{"formula": "K4LiGaF8 (potassium lithium gallium fluoride)", "sg": "C2/m", "xc": "GGA-PBE", "density [g/cm³]": 2.869, "mean distance to the nearest neighbour [Å]": 2.169, "lattice constant a [Å]": 13.98, "lattice constant b [Å]": 3.993, "lattice constant c [Å]": 8.385, "β of the conventional cell [°]": 107.7}
{"formula": "antipolar orthorhombic ZrO2", "xc": "GGA-PBEsol", "density [g/cm³]": 5.848, "mean distance to the nearest neighbour [Å]": 2.104, "lattice constant a [Å]": 5.194, "lattice constant b [Å]": 5.296, "lattice constant c [Å]": 10.17, "shortest distance from Zr to another atom [Å]": 2.060, "experiment": "a = 10.086, b = 5.261, c = 5.091 Å (powder, time-of-flight neutron diffraction, on the paper's own axes); ZrO2 (monoclinic, P21/c): density = 5.73 g/cm³ (free from Hf)"}
{"formula": "GaAlSb2", "sg": "R3m", "xc": "GGA-PBE", "density [g/cm³]": 4.684, "mean distance to the nearest neighbour [Å]": 2.694, "lattice constant a [Å]": 4.403, "lattice constant c [Å]": 21.55, "mean distance from the Sb site to its 4 nearest neighbours [Å]": 2.696}
{"formula": "ferroelectric orthorhombic HfO2", "case": "under 8 GPa", "xc": "GGA-PBE", "density [g/cm³]": 10.60, "mean distance to the nearest neighbour [Å]": 2.058, "shortest distance from Hf to another atom [Å]": 2.029, "experiment": "HfO2 (tetragonal, P42/nmc) at ambient pressure: density = 10.01 g/cm³ (high-temperature phase)"}
{"formula": "bct Sn", "sg": "I4/mmm", "xc": "GGA-PBEsol", "density [g/cm³]": 7.552, "mean distance to the nearest neighbour [Å]": 3.251, "lattice constant a [Å]": 3.570, "lattice constant c [Å]": 4.095, "mean distance from the Sn site to its 12 nearest neighbours [Å]": 3.357, "experiment": "a = 3.182, c = 5.831 Å (diffraction); Sn (white tin (tetragonal), I41/amd): density = 7.31 g/cm³"}
{"formula": "ScAlO3 (scandium aluminum oxide)", "sg": "R32", "xc": "GGA-PBEsol", "density [g/cm³]": 3.959, "mean distance to the nearest neighbour [Å]": 1.956, "lattice constant a [Å]": 5.068, "lattice constant c [Å]": 13.57, "mean distance from the Al site to its 6 nearest neighbours [Å]": 1.952, "experiment": "ScAlO3 (perovskite, Pnma): density = 4.28 g/cm³"}
{"formula": "ZrMnSi2 (zirconium manganese silicide)", "sg": "Pmn2_1", "xc": "GGA-PBEsol", "density [g/cm³]": 5.881, "mean distance to the nearest neighbour [Å]": 2.450, "lattice constant a [Å]": 3.830, "lattice constant b [Å]": 5.989, "lattice constant c [Å]": 4.981, "mean distance from the Zr site to its 15 nearest neighbours [Å]": 3.001}
{"formula": "zircon-type LuPO4", "sg": "I4_1/amd", "xc": "GGA-PBEsol", "density [g/cm³]": 6.679, "mean distance to the nearest neighbour [Å]": 1.660, "lattice constant a [Å]": 6.743, "lattice constant c [Å]": 5.904, "mean distance from the P site to its 4 nearest neighbours [Å]": 1.547, "experiment": "density = 6.53 g/cm³, a = 6.792, c = 5.954 Å (zircon)"}
{"formula": "Au", "sg": "C2/m", "xc": "GGA-PBEsol", "density [g/cm³]": 19.24, "mean distance to the nearest neighbour [Å]": 2.822, "lattice constant a [Å]": 5.065, "lattice constant b [Å]": 2.822, "lattice constant c [Å]": 7.326, "β of the conventional cell [°]": 103.2, "experiment": "Au (fc cubic, Fm-3m): density = 19.3 g/cm³ (293 K)"}
{"formula": "V4CN3", "sg": "Pm-3m", "xc": "r²SCAN", "density [g/cm³]": 6.138, "mean distance to the nearest neighbour [Å]": 2.058, "lattice constant a [Å]": 4.116, "mean distance from the V site to its 6 nearest neighbours [Å]": 2.058}
{"formula": "Au-Pd compound Au3Pd", "sg": "Pmmn", "xc": "GGA-PBE", "density [g/cm³]": 16.78, "mean distance to the nearest neighbour [Å]": 2.857, "lattice constant a [Å]": 4.815, "lattice constant b [Å]": 5.770, "lattice constant c [Å]": 4.969, "mean distance from the Pd site to its 12 nearest neighbours [Å]": 2.899}
{"formula": "ZrSi3C2Ge2", "sg": "Cmm2", "xc": "r²SCAN", "density [g/cm³]": 4.417, "mean distance to the nearest neighbour [Å]": 2.061, "lattice constant a [Å]": 6.173, "lattice constant b [Å]": 7.495, "lattice constant c [Å]": 5.603, "mean distance from the Zr site to its 4 nearest neighbours [Å]": 2.446}
{"formula": "GaYN2", "sg": "R3m", "xc": "GGA-PBEsol", "density [g/cm³]": 5.311, "mean distance to the nearest neighbour [Å]": 2.027, "lattice constant a [Å]": 3.439, "lattice constant c [Å]": 17.09, "mean distance from the Y site to its 4 nearest neighbours [Å]": 2.197}
{"formula": "half-Heusler TiNiSn", "case": "+0.75% equibiaxial strain in (001)", "xc": "GGA-PBE", "density [g/cm³]": 7.038, "mean distance to the nearest neighbour [Å]": 2.584, "shortest distance from Ni to its first shell of neighbours [Å]": 2.584, "longest distance from Ni to its first shell of neighbours [Å]": 2.584, "strain normal to the (001) plane [%]": -0.511, "experiment": "unstrained TiNiSn (AgAsMg type, F-43m): density = 7.14 g/cm³ (powder, X-ray density)"}
{"formula": "B2 ScIr", "sg": "Pm-3m", "xc": "r²SCAN", "density [g/cm³]": 11.82, "mean distance to the nearest neighbour [Å]": 2.787, "lattice constant a [Å]": 3.218, "mean distance from the Sc site to its 8 nearest neighbours [Å]": 2.787, "experiment": "a = 3.205 Å (CsCl type)"}
{"formula": "PbMgSe2 (lead magnesium selenide)", "sg": "P3m1", "xc": "GGA-PBE", "density [g/cm³]": 4.898, "mean distance to the nearest neighbour [Å]": 2.695, "lattice constant a [Å]": 4.332, "lattice constant c [Å]": 8.125, "mean distance from the Mg site to its 4 nearest neighbours [Å]": 2.624}